Computed values

| Formula | Symmetry | System | Functional | Volume [Å³/atom] | experimental value |
|---|---|---|---|---|---|
| PdTa5 | P4/mmm, no. 123 | - | PET-OMAD-S (machine-learned potential) | 17 | - |
| LaTa2Ge2 | I4/mmm | - | DFT (r2SCAN) | 21 | - |
| O4TiV | P212121, no. 19 | - | HSEsol | 10 | - |
| Al3Cr | I4/mmm, no. 139 | - | DFT-PBEsol | 14 | - |
| Bi2CoHf3Zr3 | P-62m, no. 189 | - | DFT (r2SCAN) | 22 | - |
| AsLi3SSe3 | Amm2, no. 38 | Cm configuration, 42% heteroatomic pairs | DFT-PBEsol | 23 | - |
| AgAu6Pt | I4/mmm, no. 139 | - | EAM (force field) | 17 | - |
| Pt5Yb | P6/mmm, no. 191 | - | TPSS | 18 | - |
| SbF3 | Fm-3m | - | DFT (r2SCAN) | 11 | SbF3 (Ama2): volume = 16.76 Å³/atom (diffraction) |
| CGe4Si3 | R3m, no. 160 | +1.5% equibiaxial strain in (11-20) | GFN1-xTB (tight binding) | 21 | - |
| AgPo2Y | Fd-3m, no. 227 | - | DFT (r2SCAN) | 32 | - |
| NiW4 | I4/m, no. 87 | -3% equibiaxial strain in (001) | MACE-MPA-0 (machine-learned potential) | 15 | - |
| Se2SnSr | Cm, no. 8 | - | WC | 28 | - |
| L12 TaCo3 | Pm-3m | - | DFT-PBEsol | 12 | volume = 12.36 Å³/atom (diffraction) |
| C2P2Ti3V | P-3m1, no. 164 | uniaxial strain ε = +2.4% along [0001] | r2SCAN+D3(BJ) | 12 | - |
| Ti4W5 | P-3m1, no. 164 | -2% equibiaxial strain in (10-10) | HSE03 | 16 | - |
| C6N12O16 | P21/c, no. 14 | - | rVV10 | 12 | volume = 12.14 Å³/atom (298 K, diffraction) |
| AlNi4Si3Y2 | P-4m2, no. 115 | -0.8% equibiaxial strain in (001) | DFT (r2SCAN) | 15 | - |
| ordered HgSe0.75S0.25 | Cm, no. 8 | - | PET-MAD-S 1.6+D3(BJ) (machine-learned potential) | 27 | - |
| Fe4Ni2PdPt | Cmmm, no. 65 | at 10 GPa | r2SCAN+rVV10 | 12 | - |
| Mo2Ta3W3 | Immm, no. 71 | uniaxial strain ε = +1.2% along [001] | hybrid DFT (HSE06) | 16 | - |
| MgAgAs-type ErNiSb | - | - | DFT (r2SCAN) | 21 | volume = 20.55 Å³/atom (diffraction) |
| LiSr2AuO4 | P4/mmm | +2% biaxial strain in the (001) plane | DFT (r2SCAN) | 14 | - |
| ordered PdTe0.5Se0.5S | P1, no. 1 | +1% equibiaxial strain in (001) | DFT-PBEsol | 21 | - |